Calculated properties

When fcc Co is calculated with PBEsol (remark: doubtful), the elastic constant C11 is 333.8 GPa and the elastic constant C12 is 196.6 GPa. Measurements on it find a C11 of 225 GPa (298 K) and a C12 of 160 GPa (298 K).

When t-HfO2 is calculated with PBE, the elastic constant C11 is 364.9 GPa, the elastic constant C12 is 230.5 GPa, the elastic constant C13 is 56.97 GPa and the elastic constant C33 is 277.2 GPa.

When trigonal MgZn2PAs [P3m1] (fixed MgCd2PAs cell) is calculated with PBEsol, the elastic constant C11 is 72.93 GPa, the elastic constant C12 is 17.60 GPa, the elastic constant C13 is 10.95 GPa, the elastic constant C33 is 70.53 GPa and the elastic constant C44 is 0.23 GPa.

We ran PET-OMat-S (machine-learned potential) on trigonal CuBiTe2 [P3m1] and found that its elastic constant C11 is 40.91 GPa, its elastic constant C12 is 24.33 GPa, its elastic constant C13 is 31.76 GPa, its elastic constant C33 is 67.02 GPa and its elastic constant C44 is -13.08 GPa.